TlSrMg2CdV3O12 (space group C2/c), temperature: 300 by Boltzmann equation in PET-MAD, on a structure that the potential relaxed and DFT didn't => mean phonon thermal conductivity κ<sub>ph</sub> at 300 K from the Peierls-Boltzmann equation with a learned interatomic potential 1.23 W/(m·K), highest principal lattice thermal conductivity at 300 K from the Peierls–Boltzmann equation with a machine-learned force field 1.51 W/(m·K), Boltzmann-transport lattice thermal conductivity κ<sub>l</sub> along the poorest-conducting direction at 300 K from a machine-learned force field 1.02 W/(m·K), max-to-min anisotropy ratio of the phonon thermal conductivity at 300 K from BTE calculations with a machine-learned force field 1.48, orientation-averaged phonon thermal conductivity at 300 K excluding phonon-isotope scattering (BTE with MLIP force constants) 1.23 W/(m·K), average phonon broadening relative to mode frequency at 300 K from the BTE with a machine-learning force field 4.01 %
molybdenum(IV) telluride (MoTe<sub>2</sub>) (space group P6<sub>3</sub>/mmc), temperature: 300 by Boltzmann equation in PET-MAD, on a structure that the potential relaxed and DFT didn't => mean phonon thermal conductivity κ<sub>ph</sub> at 300 K from the Peierls-Boltzmann equation with a learned interatomic potential 24.13 W/(m·K), orientation-averaged phonon thermal conductivity at 300 K excluding phonon-isotope scattering (BTE with MLIP force constants) 25.77 W/(m·K), average phonon broadening relative to mode frequency at 300 K from the BTE with a machine-learning force field 0.52 %, κ<sub>C</sub>/(κ<sub>P</sub> + κ<sub>C</sub>) at 300 K (phonon BTE, ML potential) 0.08 %, τ<sub>4ph</sub>⁻¹/τ<sub>tot</sub>⁻¹ for heat-carrying phonons at T = 300 K (machine-learned potential, Boltzmann equation) 4.4 %, mean free path above which phonons carry half of the heat at 300 K (Boltzmann transport, machine-learned potential) 140.4 nm
Ag<sub>3</sub>La<sub>6</sub>ZnIn<sub>3</sub>Se<sub>16</sub> (space group R3c), temperature: 300 by Boltzmann equation in PET-MAD, on a structure that the potential relaxed and DFT didn't => mean phonon thermal conductivity κ<sub>ph</sub> at 300 K from the Peierls-Boltzmann equation with a learned interatomic potential 0.42 W/(m·K), highest principal lattice thermal conductivity at 300 K from the Peierls–Boltzmann equation with a machine-learned force field 0.44 W/(m·K), Boltzmann-transport lattice thermal conductivity κ<sub>l</sub> along the poorest-conducting direction at 300 K from a machine-learned force field 0.41 W/(m·K), max-to-min anisotropy ratio of the phonon thermal conductivity at 300 K from BTE calculations with a machine-learned force field 1.06, orientation-averaged phonon thermal conductivity at 300 K excluding phonon-isotope scattering (BTE with MLIP force constants) 0.42 W/(m·K), average phonon broadening relative to mode frequency at 300 K from the BTE with a machine-learning force field 6.46 %
Be<sub>2</sub>Ge<sub>3</sub>O<sub>8</sub> (space group P2/m), temperature: 300 by Boltzmann equation in PET-MAD, on a structure that the potential relaxed and DFT didn't => mean phonon thermal conductivity κ<sub>ph</sub> at 300 K from the Peierls-Boltzmann equation with a learned interatomic potential 27.13 W/(m·K), highest principal lattice thermal conductivity at 300 K from the Peierls–Boltzmann equation with a machine-learned force field 42.08 W/(m·K), Boltzmann-transport lattice thermal conductivity κ<sub>l</sub> along the poorest-conducting direction at 300 K from a machine-learned force field 16.68 W/(m·K), max-to-min anisotropy ratio of the phonon thermal conductivity at 300 K from BTE calculations with a machine-learned force field 2.52, orientation-averaged phonon thermal conductivity at 300 K excluding phonon-isotope scattering (BTE with MLIP force constants) 28.31 W/(m·K), average phonon broadening relative to mode frequency at 300 K from the BTE with a machine-learning force field 1.00 %
Ag<sub>2</sub>CdSnTe<sub>4</sub> (space group I-4), temperature: 300 by Boltzmann equation in PET-MAD, on a structure that the potential relaxed and DFT didn't => mean phonon thermal conductivity κ<sub>ph</sub> at 300 K from the Peierls-Boltzmann equation with a learned interatomic potential 1.20 W/(m·K), highest principal lattice thermal conductivity at 300 K from the Peierls–Boltzmann equation with a machine-learned force field 1.21 W/(m·K), Boltzmann-transport lattice thermal conductivity κ<sub>l</sub> along the poorest-conducting direction at 300 K from a machine-learned force field 1.20 W/(m·K), max-to-min anisotropy ratio of the phonon thermal conductivity at 300 K from BTE calculations with a machine-learned force field 1.01, orientation-averaged phonon thermal conductivity at 300 K excluding phonon-isotope scattering (BTE with MLIP force constants) 1.20 W/(m·K), average phonon broadening relative to mode frequency at 300 K from the BTE with a machine-learning force field 5.80 %
LiGa3N3H (space group P3m1), temperature: 300 by Boltzmann equation in PET-MAD, on a structure that the potential relaxed and DFT didn't => mean phonon thermal conductivity κ<sub>ph</sub> at 300 K from the Peierls-Boltzmann equation with a learned interatomic potential 19.38 W/(m·K), orientation-averaged phonon thermal conductivity at 300 K excluding phonon-isotope scattering (BTE with MLIP force constants) 20.22 W/(m·K), average phonon broadening relative to mode frequency at 300 K from the BTE with a machine-learning force field 1.34 %, κ<sub>C</sub>/(κ<sub>P</sub> + κ<sub>C</sub>) at 300 K (phonon BTE, ML potential) 0.85 %, τ<sub>4ph</sub>⁻¹/τ<sub>tot</sub>⁻¹ for heat-carrying phonons at T = 300 K (machine-learned potential, Boltzmann equation) 12.4 %, mean free path above which phonons carry half of the heat at 300 K (Boltzmann transport, machine-learned potential) 57.2 nm
NaNpSbO<sub>6</sub> (space group P312), temperature: 300 by Boltzmann equation in PET-OMat, on a structure that the potential relaxed and DFT didn't => mean phonon thermal conductivity κ<sub>ph</sub> at 300 K from the Peierls-Boltzmann equation with a learned interatomic potential 4.51 W/(m·K), highest principal lattice thermal conductivity at 300 K from the Peierls–Boltzmann equation with a machine-learned force field 6.24 W/(m·K), Boltzmann-transport lattice thermal conductivity κ<sub>l</sub> along the poorest-conducting direction at 300 K from a machine-learned force field 1.05 W/(m·K), max-to-min anisotropy ratio of the phonon thermal conductivity at 300 K from BTE calculations with a machine-learned force field 5.91, orientation-averaged phonon thermal conductivity at 300 K excluding phonon-isotope scattering (BTE with MLIP force constants) 4.52 W/(m·K), average phonon broadening relative to mode frequency at 300 K from the BTE with a machine-learning force field 3.20 %
NbMo5Ge5As7 (space group Cm), temperature: 300 by Boltzmann equation in PET-MAD, on a structure that the potential relaxed and DFT didn't => mean phonon thermal conductivity κ<sub>ph</sub> at 300 K from the Peierls-Boltzmann equation with a learned interatomic potential 9.51 W/(m·K), highest principal lattice thermal conductivity at 300 K from the Peierls–Boltzmann equation with a machine-learned force field 10.41 W/(m·K), Boltzmann-transport lattice thermal conductivity κ<sub>l</sub> along the poorest-conducting direction at 300 K from a machine-learned force field 8.78 W/(m·K), max-to-min anisotropy ratio of the phonon thermal conductivity at 300 K from BTE calculations with a machine-learned force field 1.19, orientation-averaged phonon thermal conductivity at 300 K excluding phonon-isotope scattering (BTE with MLIP force constants) 9.79 W/(m·K), average phonon broadening relative to mode frequency at 300 K from the BTE with a machine-learning force field 0.54 %
rhombohedral lanthanum aluminum oxide (space group R-3c), temperature: 300, grain: 20 by Boltzmann equation in PET-MAD, on a structure that the potential relaxed and DFT didn't => mean phonon thermal conductivity κ<sub>ph</sub> at 300 K from the Peierls-Boltzmann equation with a learned interatomic potential 11.82 W/(m·K), highest principal lattice thermal conductivity at 300 K from the Peierls–Boltzmann equation with a machine-learned force field 12.95 W/(m·K), Boltzmann-transport lattice thermal conductivity κ<sub>l</sub> along the poorest-conducting direction at 300 K from a machine-learned force field 11.25 W/(m·K), max-to-min anisotropy ratio of the phonon thermal conductivity at 300 K from BTE calculations with a machine-learned force field 1.15, orientation-averaged phonon thermal conductivity at 300 K excluding phonon-isotope scattering (BTE with MLIP force constants) 11.83 W/(m·K), average phonon broadening relative to mode frequency at 300 K from the BTE with a machine-learning force field 2.06 % [experimental value: thermal conductivity 0.32 W/(cm K) (single crystal, substrate at superconducting YBCO bolometer operating temperature)]
Lu<sub>3</sub>BiMo<sub>2</sub>O<sub>12</sub> (space group P2<sub>1</sub>/c), temperature: 300 by Boltzmann equation in PET-MAD, on a structure that the potential relaxed and DFT didn't => mean phonon thermal conductivity κ<sub>ph</sub> at 300 K from the Peierls-Boltzmann equation with a learned interatomic potential 1.24 W/(m·K), highest principal lattice thermal conductivity at 300 K from the Peierls–Boltzmann equation with a machine-learned force field 1.41 W/(m·K), Boltzmann-transport lattice thermal conductivity κ<sub>l</sub> along the poorest-conducting direction at 300 K from a machine-learned force field 1.07 W/(m·K), max-to-min anisotropy ratio of the phonon thermal conductivity at 300 K from BTE calculations with a machine-learned force field 1.32, orientation-averaged phonon thermal conductivity at 300 K excluding phonon-isotope scattering (BTE with MLIP force constants) 1.24 W/(m·K), average phonon broadening relative to mode frequency at 300 K from the BTE with a machine-learning force field 4.26 %
HgCd2ZnSe4 (space group I-42m), temperature: 300 by Boltzmann equation in PET-MAD, on a structure that the potential relaxed and DFT didn't => mean phonon thermal conductivity κ<sub>ph</sub> at 300 K from the Peierls-Boltzmann equation with a learned interatomic potential 1.54 W/(m·K), highest principal lattice thermal conductivity at 300 K from the Peierls–Boltzmann equation with a machine-learned force field 1.57 W/(m·K), Boltzmann-transport lattice thermal conductivity κ<sub>l</sub> along the poorest-conducting direction at 300 K from a machine-learned force field 1.48 W/(m·K), max-to-min anisotropy ratio of the phonon thermal conductivity at 300 K from BTE calculations with a machine-learned force field 1.06, orientation-averaged phonon thermal conductivity at 300 K excluding phonon-isotope scattering (BTE with MLIP force constants) 1.55 W/(m·K), average phonon broadening relative to mode frequency at 300 K from the BTE with a machine-learning force field 3.70 %
CaScHf<sub>4</sub>Pt<sub>4</sub>Cu<sub>2</sub>Sn<sub>5</sub>Sb (space group P3m1), temperature: 300 by Boltzmann equation in PET-MAD, on a structure that the potential relaxed and DFT didn't => mean phonon thermal conductivity κ<sub>ph</sub> at 300 K from the Peierls-Boltzmann equation with a learned interatomic potential 4.36 W/(m·K), highest principal lattice thermal conductivity at 300 K from the Peierls–Boltzmann equation with a machine-learned force field 5.50 W/(m·K), Boltzmann-transport lattice thermal conductivity κ<sub>l</sub> along the poorest-conducting direction at 300 K from a machine-learned force field 2.07 W/(m·K), max-to-min anisotropy ratio of the phonon thermal conductivity at 300 K from BTE calculations with a machine-learned force field 2.65, orientation-averaged phonon thermal conductivity at 300 K excluding phonon-isotope scattering (BTE with MLIP force constants) 4.39 W/(m·K), average phonon broadening relative to mode frequency at 300 K from the BTE with a machine-learning force field 0.83 %
MgNiPd<sub>2</sub>O<sub>6</sub> (space group Cmmm), temperature: 300 by Boltzmann equation in PET-MAD, on a structure that the potential relaxed and DFT didn't => mean phonon thermal conductivity κ<sub>ph</sub> at 300 K from the Peierls-Boltzmann equation with a learned interatomic potential 18.11 W/(m·K), highest principal lattice thermal conductivity at 300 K from the Peierls–Boltzmann equation with a machine-learned force field 25.00 W/(m·K), Boltzmann-transport lattice thermal conductivity κ<sub>l</sub> along the poorest-conducting direction at 300 K from a machine-learned force field 13.62 W/(m·K), max-to-min anisotropy ratio of the phonon thermal conductivity at 300 K from BTE calculations with a machine-learned force field 1.84, orientation-averaged phonon thermal conductivity at 300 K excluding phonon-isotope scattering (BTE with MLIP force constants) 18.54 W/(m·K), average phonon broadening relative to mode frequency at 300 K from the BTE with a machine-learning force field 1.92 %
TlAuS (space group Pmma), temperature: 300 by Boltzmann equation in PET-MAD, on a structure that the potential relaxed and DFT didn't => mean phonon thermal conductivity κ<sub>ph</sub> at 300 K from the Peierls-Boltzmann equation with a learned interatomic potential 0.55 W/(m·K), highest principal lattice thermal conductivity at 300 K from the Peierls–Boltzmann equation with a machine-learned force field 0.80 W/(m·K), Boltzmann-transport lattice thermal conductivity κ<sub>l</sub> along the poorest-conducting direction at 300 K from a machine-learned force field 0.38 W/(m·K), max-to-min anisotropy ratio of the phonon thermal conductivity at 300 K from BTE calculations with a machine-learned force field 2.12, orientation-averaged phonon thermal conductivity at 300 K excluding phonon-isotope scattering (BTE with MLIP force constants) 0.55 W/(m·K), average phonon broadening relative to mode frequency at 300 K from the BTE with a machine-learning force field 7.97 %
CsRbZrTe3 (space group P21/c), temperature: 300 by Boltzmann equation in PET-MAD, on a structure that the potential relaxed and DFT didn't => mean phonon thermal conductivity κ<sub>ph</sub> at 300 K from the Peierls-Boltzmann equation with a learned interatomic potential 0.43 W/(m·K), highest principal lattice thermal conductivity at 300 K from the Peierls–Boltzmann equation with a machine-learned force field 0.72 W/(m·K), Boltzmann-transport lattice thermal conductivity κ<sub>l</sub> along the poorest-conducting direction at 300 K from a machine-learned force field 0.26 W/(m·K), max-to-min anisotropy ratio of the phonon thermal conductivity at 300 K from BTE calculations with a machine-learned force field 2.83, orientation-averaged phonon thermal conductivity at 300 K excluding phonon-isotope scattering (BTE with MLIP force constants) 0.44 W/(m·K), average phonon broadening relative to mode frequency at 300 K from the BTE with a machine-learning force field 7.81 %
CsInZrTe<sub>3</sub> (space group P2<sub>1</sub>/c), temperature: 300 by Boltzmann equation in PET-MAD, on a structure that the potential relaxed and DFT didn't => mean phonon thermal conductivity κ<sub>ph</sub> at 300 K from the Peierls-Boltzmann equation with a learned interatomic potential 0.39 W/(m·K), highest principal lattice thermal conductivity at 300 K from the Peierls–Boltzmann equation with a machine-learned force field 0.84 W/(m·K), Boltzmann-transport lattice thermal conductivity κ<sub>l</sub> along the poorest-conducting direction at 300 K from a machine-learned force field 0.15 W/(m·K), max-to-min anisotropy ratio of the phonon thermal conductivity at 300 K from BTE calculations with a machine-learned force field 5.46, orientation-averaged phonon thermal conductivity at 300 K excluding phonon-isotope scattering (BTE with MLIP force constants) 0.39 W/(m·K), average phonon broadening relative to mode frequency at 300 K from the BTE with a machine-learning force field 5.29 %
GaAlVO<sub>4</sub>F (space group C2/m), temperature: 300 by Boltzmann equation in PET-OMat, on a structure that the potential relaxed and DFT didn't => mean phonon thermal conductivity κ<sub>ph</sub> at 300 K from the Peierls-Boltzmann equation with a learned interatomic potential 9.78 W/(m·K), highest principal lattice thermal conductivity at 300 K from the Peierls–Boltzmann equation with a machine-learned force field 18.75 W/(m·K), Boltzmann-transport lattice thermal conductivity κ<sub>l</sub> along the poorest-conducting direction at 300 K from a machine-learned force field 3.40 W/(m·K), max-to-min anisotropy ratio of the phonon thermal conductivity at 300 K from BTE calculations with a machine-learned force field 5.52, orientation-averaged phonon thermal conductivity at 300 K excluding phonon-isotope scattering (BTE with MLIP force constants) 9.83 W/(m·K), average phonon broadening relative to mode frequency at 300 K from the BTE with a machine-learning force field 1.51 %
NdSBr (space group P2<sub>1</sub>/c), temperature: 300 by Boltzmann equation in PET-OMat, on a structure that the potential relaxed and DFT didn't => mean phonon thermal conductivity κ<sub>ph</sub> at 300 K from the Peierls-Boltzmann equation with a learned interatomic potential 1.53 W/(m·K), highest principal lattice thermal conductivity at 300 K from the Peierls–Boltzmann equation with a machine-learned force field 1.83 W/(m·K), Boltzmann-transport lattice thermal conductivity κ<sub>l</sub> along the poorest-conducting direction at 300 K from a machine-learned force field 1.09 W/(m·K), max-to-min anisotropy ratio of the phonon thermal conductivity at 300 K from BTE calculations with a machine-learned force field 1.67, orientation-averaged phonon thermal conductivity at 300 K excluding phonon-isotope scattering (BTE with MLIP force constants) 1.55 W/(m·K), average phonon broadening relative to mode frequency at 300 K from the BTE with a machine-learning force field 2.60 %
CsNaMo2O4 (space group R-3m), temperature: 300 by Boltzmann equation in PET-OMat, on a structure that the potential relaxed and DFT didn't => mean phonon thermal conductivity κ<sub>ph</sub> at 300 K from the Peierls-Boltzmann equation with a learned interatomic potential 5.70 W/(m·K), highest principal lattice thermal conductivity at 300 K from the Peierls–Boltzmann equation with a machine-learned force field 8.23 W/(m·K), Boltzmann-transport lattice thermal conductivity κ<sub>l</sub> along the poorest-conducting direction at 300 K from a machine-learned force field 0.63 W/(m·K), max-to-min anisotropy ratio of the phonon thermal conductivity at 300 K from BTE calculations with a machine-learned force field 13.05, orientation-averaged phonon thermal conductivity at 300 K excluding phonon-isotope scattering (BTE with MLIP force constants) 5.89 W/(m·K), average phonon broadening relative to mode frequency at 300 K from the BTE with a machine-learning force field 3.48 %
AgCuInGaTe<sub>2</sub>Se<sub>2</sub> (space group C2), temperature: 300 by Boltzmann equation in PET-MAD, on a structure that the potential relaxed and DFT didn't => mean phonon thermal conductivity κ<sub>ph</sub> at 300 K from the Peierls-Boltzmann equation with a learned interatomic potential 2.45 W/(m·K), highest principal lattice thermal conductivity at 300 K from the Peierls–Boltzmann equation with a machine-learned force field 2.79 W/(m·K), Boltzmann-transport lattice thermal conductivity κ<sub>l</sub> along the poorest-conducting direction at 300 K from a machine-learned force field 2.27 W/(m·K), max-to-min anisotropy ratio of the phonon thermal conductivity at 300 K from BTE calculations with a machine-learned force field 1.23, orientation-averaged phonon thermal conductivity at 300 K excluding phonon-isotope scattering (BTE with MLIP force constants) 2.46 W/(m·K), average phonon broadening relative to mode frequency at 300 K from the BTE with a machine-learning force field 2.85 %
Sc<sub>8</sub>PdPt<sub>7</sub>Bi<sub>4</sub>Sb<sub>4</sub> (space group F-43m), temperature: 300, grain: 50 by Boltzmann equation in PET-MAD, on a structure that the potential relaxed and DFT didn't => mean phonon thermal conductivity κ<sub>ph</sub> at 300 K from the Peierls-Boltzmann equation with a learned interatomic potential 6.63 W/(m·K), highest principal lattice thermal conductivity at 300 K from the Peierls–Boltzmann equation with a machine-learned force field 6.63 W/(m·K), Boltzmann-transport lattice thermal conductivity κ<sub>l</sub> along the poorest-conducting direction at 300 K from a machine-learned force field 6.63 W/(m·K), max-to-min anisotropy ratio of the phonon thermal conductivity at 300 K from BTE calculations with a machine-learned force field 1.00, orientation-averaged phonon thermal conductivity at 300 K excluding phonon-isotope scattering (BTE with MLIP force constants) 6.66 W/(m·K), average phonon broadening relative to mode frequency at 300 K from the BTE with a machine-learning force field 0.63 %
LiLa<sub>2</sub>VO<sub>6</sub> (space group P-1), temperature: 300 by Boltzmann equation in PET-MAD, on a structure that the potential relaxed and DFT didn't => mean phonon thermal conductivity κ<sub>ph</sub> at 300 K from the Peierls-Boltzmann equation with a learned interatomic potential 3.56 W/(m·K), highest principal lattice thermal conductivity at 300 K from the Peierls–Boltzmann equation with a machine-learned force field 4.73 W/(m·K), Boltzmann-transport lattice thermal conductivity κ<sub>l</sub> along the poorest-conducting direction at 300 K from a machine-learned force field 1.79 W/(m·K), max-to-min anisotropy ratio of the phonon thermal conductivity at 300 K from BTE calculations with a machine-learned force field 2.65, orientation-averaged phonon thermal conductivity at 300 K excluding phonon-isotope scattering (BTE with MLIP force constants) 3.57 W/(m·K), average phonon broadening relative to mode frequency at 300 K from the BTE with a machine-learning force field 2.29 %
LiGaO2 (space group R-3m), temperature: 300 by Boltzmann equation in PET-MAD, on a structure that the potential relaxed and DFT didn't => mean phonon thermal conductivity κ<sub>ph</sub> at 300 K from the Peierls-Boltzmann equation with a learned interatomic potential 9.91 W/(m·K), highest principal lattice thermal conductivity at 300 K from the Peierls–Boltzmann equation with a machine-learned force field 12.03 W/(m·K), Boltzmann-transport lattice thermal conductivity κ<sub>l</sub> along the poorest-conducting direction at 300 K from a machine-learned force field 5.65 W/(m·K), max-to-min anisotropy ratio of the phonon thermal conductivity at 300 K from BTE calculations with a machine-learned force field 2.13, orientation-averaged phonon thermal conductivity at 300 K excluding phonon-isotope scattering (BTE with MLIP force constants) 10.02 W/(m·K), average phonon broadening relative to mode frequency at 300 K from the BTE with a machine-learning force field 3.80 % [experimental value: LiGaO2 (Pna21): thermal conductivity 17 W/(m K) (single crystal, 295 K, 3-omega)]
lanthanum cobalt oxide (LaCoO<sub>3</sub>) (space group R-3c), temperature: 300, grain: 20 by Boltzmann equation in PET-MAD, on a structure that the potential relaxed and DFT didn't => mean phonon thermal conductivity κ<sub>ph</sub> at 300 K from the Peierls-Boltzmann equation with a learned interatomic potential 1.99 W/(m·K), highest principal lattice thermal conductivity at 300 K from the Peierls–Boltzmann equation with a machine-learned force field 2.37 W/(m·K), Boltzmann-transport lattice thermal conductivity κ<sub>l</sub> along the poorest-conducting direction at 300 K from a machine-learned force field 1.79 W/(m·K), max-to-min anisotropy ratio of the phonon thermal conductivity at 300 K from BTE calculations with a machine-learned force field 1.32, orientation-averaged phonon thermal conductivity at 300 K excluding phonon-isotope scattering (BTE with MLIP force constants) 1.99 W/(m·K), average phonon broadening relative to mode frequency at 300 K from the BTE with a machine-learning force field 5.70 % [experimental value: thermal conductivity 1 W/(m K) (300 K)]
La<sub>2</sub>Se<sub>3</sub>O<sub>9</sub> (space group Cc), temperature: 300 by Boltzmann equation in PET-MAD, on a structure that the potential relaxed and DFT didn't => mean phonon thermal conductivity κ<sub>ph</sub> at 300 K from the Peierls-Boltzmann equation with a learned interatomic potential 1.26 W/(m·K), orientation-averaged phonon thermal conductivity at 300 K excluding phonon-isotope scattering (BTE with MLIP force constants) 1.27 W/(m·K), average phonon broadening relative to mode frequency at 300 K from the BTE with a machine-learning force field 3.67 %, κ<sub>C</sub>/(κ<sub>P</sub> + κ<sub>C</sub>) at 300 K (phonon BTE, ML potential) 27.06 %, τ<sub>4ph</sub>⁻¹/τ<sub>tot</sub>⁻¹ for heat-carrying phonons at T = 300 K (machine-learned potential, Boltzmann equation) 10.3 %, mean free path above which phonons carry half of the heat at 300 K (Boltzmann transport, machine-learned potential) 13.1 nm
Bi<sub>2</sub>GeO<sub>5</sub> (space group Cmc2<sub>1</sub>), temperature: 300 by Boltzmann equation in PET-MAD, on a structure that the potential relaxed and DFT didn't => mean phonon thermal conductivity κ<sub>ph</sub> at 300 K from the Peierls-Boltzmann equation with a learned interatomic potential 1.41 W/(m·K), highest principal lattice thermal conductivity at 300 K from the Peierls–Boltzmann equation with a machine-learned force field 1.79 W/(m·K), Boltzmann-transport lattice thermal conductivity κ<sub>l</sub> along the poorest-conducting direction at 300 K from a machine-learned force field 1.06 W/(m·K), max-to-min anisotropy ratio of the phonon thermal conductivity at 300 K from BTE calculations with a machine-learned force field 1.68, orientation-averaged phonon thermal conductivity at 300 K excluding phonon-isotope scattering (BTE with MLIP force constants) 1.41 W/(m·K), average phonon broadening relative to mode frequency at 300 K from the BTE with a machine-learning force field 4.80 %
MgAl2Te4 (space group P-3m1), temperature: 300 by Boltzmann equation in PET-OMAD, on a structure that the potential relaxed and DFT didn't => mean phonon thermal conductivity κ<sub>ph</sub> at 300 K from the Peierls-Boltzmann equation with a learned interatomic potential 4.10 W/(m·K), highest principal lattice thermal conductivity at 300 K from the Peierls–Boltzmann equation with a machine-learned force field 5.87 W/(m·K), Boltzmann-transport lattice thermal conductivity κ<sub>l</sub> along the poorest-conducting direction at 300 K from a machine-learned force field 0.57 W/(m·K), max-to-min anisotropy ratio of the phonon thermal conductivity at 300 K from BTE calculations with a machine-learned force field 10.26, orientation-averaged phonon thermal conductivity at 300 K excluding phonon-isotope scattering (BTE with MLIP force constants) 4.22 W/(m·K), average phonon broadening relative to mode frequency at 300 K from the BTE with a machine-learning force field 1.71 %
K<sub>3</sub>ScSb<sub>2</sub> (space group Ibam), temperature: 300 by Boltzmann equation in PET-MAD, on a structure that the potential relaxed and DFT didn't => mean phonon thermal conductivity κ<sub>ph</sub> at 300 K from the Peierls-Boltzmann equation with a learned interatomic potential 0.84 W/(m·K), highest principal lattice thermal conductivity at 300 K from the Peierls–Boltzmann equation with a machine-learned force field 1.25 W/(m·K), Boltzmann-transport lattice thermal conductivity κ<sub>l</sub> along the poorest-conducting direction at 300 K from a machine-learned force field 0.63 W/(m·K), max-to-min anisotropy ratio of the phonon thermal conductivity at 300 K from BTE calculations with a machine-learned force field 1.99, orientation-averaged phonon thermal conductivity at 300 K excluding phonon-isotope scattering (BTE with MLIP force constants) 0.84 W/(m·K), average phonon broadening relative to mode frequency at 300 K from the BTE with a machine-learning force field 3.72 %
Li2Zn2PdO4 (space group Immm), temperature: 300 by Boltzmann equation in PET-MAD, on a structure that the potential relaxed and DFT didn't => mean phonon thermal conductivity κ<sub>ph</sub> at 300 K from the Peierls-Boltzmann equation with a learned interatomic potential 16.81 W/(m·K), highest principal lattice thermal conductivity at 300 K from the Peierls–Boltzmann equation with a machine-learned force field 29.11 W/(m·K), Boltzmann-transport lattice thermal conductivity κ<sub>l</sub> along the poorest-conducting direction at 300 K from a machine-learned force field 9.17 W/(m·K), max-to-min anisotropy ratio of the phonon thermal conductivity at 300 K from BTE calculations with a machine-learned force field 3.18, orientation-averaged phonon thermal conductivity at 300 K excluding phonon-isotope scattering (BTE with MLIP force constants) 17.72 W/(m·K), average phonon broadening relative to mode frequency at 300 K from the BTE with a machine-learning force field 1.83 %
BeGa<sub>2</sub>O<sub>4</sub> (space group I-42d), temperature: 300 by Boltzmann equation in PET-MAD, on a structure that the potential relaxed and DFT didn't => mean phonon thermal conductivity κ<sub>ph</sub> at 300 K from the Peierls-Boltzmann equation with a learned interatomic potential 24.20 W/(m·K), highest principal lattice thermal conductivity at 300 K from the Peierls–Boltzmann equation with a machine-learned force field 25.82 W/(m·K), Boltzmann-transport lattice thermal conductivity κ<sub>l</sub> along the poorest-conducting direction at 300 K from a machine-learned force field 23.39 W/(m·K), max-to-min anisotropy ratio of the phonon thermal conductivity at 300 K from BTE calculations with a machine-learned force field 1.10, orientation-averaged phonon thermal conductivity at 300 K excluding phonon-isotope scattering (BTE with MLIP force constants) 24.67 W/(m·K), average phonon broadening relative to mode frequency at 300 K from the BTE with a machine-learning force field 0.62 %
LiScTiO<sub>4</sub> (space group P4<sub>1</sub>22), temperature: 300 by Boltzmann equation in PET-MAD, on a structure that the potential relaxed and DFT didn't => mean phonon thermal conductivity κ<sub>ph</sub> at 300 K from the Peierls-Boltzmann equation with a learned interatomic potential 4.83 W/(m·K), highest principal lattice thermal conductivity at 300 K from the Peierls–Boltzmann equation with a machine-learned force field 5.61 W/(m·K), Boltzmann-transport lattice thermal conductivity κ<sub>l</sub> along the poorest-conducting direction at 300 K from a machine-learned force field 4.45 W/(m·K), max-to-min anisotropy ratio of the phonon thermal conductivity at 300 K from BTE calculations with a machine-learned force field 1.26, orientation-averaged phonon thermal conductivity at 300 K excluding phonon-isotope scattering (BTE with MLIP force constants) 4.85 W/(m·K), average phonon broadening relative to mode frequency at 300 K from the BTE with a machine-learning force field 4.12 %
yttrium platinum antimonide (YPtSb) (space group F-43m), temperature: 300 by Boltzmann equation in PET-MAD, on a structure that the potential relaxed and DFT didn't => mean phonon thermal conductivity κ<sub>ph</sub> at 300 K from the Peierls-Boltzmann equation with a learned interatomic potential 3.95 W/(m·K), highest principal lattice thermal conductivity at 300 K from the Peierls–Boltzmann equation with a machine-learned force field 3.95 W/(m·K), Boltzmann-transport lattice thermal conductivity κ<sub>l</sub> along the poorest-conducting direction at 300 K from a machine-learned force field 3.95 W/(m·K), max-to-min anisotropy ratio of the phonon thermal conductivity at 300 K from BTE calculations with a machine-learned force field 1.00, orientation-averaged phonon thermal conductivity at 300 K excluding phonon-isotope scattering (BTE with MLIP force constants) 3.96 W/(m·K), average phonon broadening relative to mode frequency at 300 K from the BTE with a machine-learning force field 1.75 %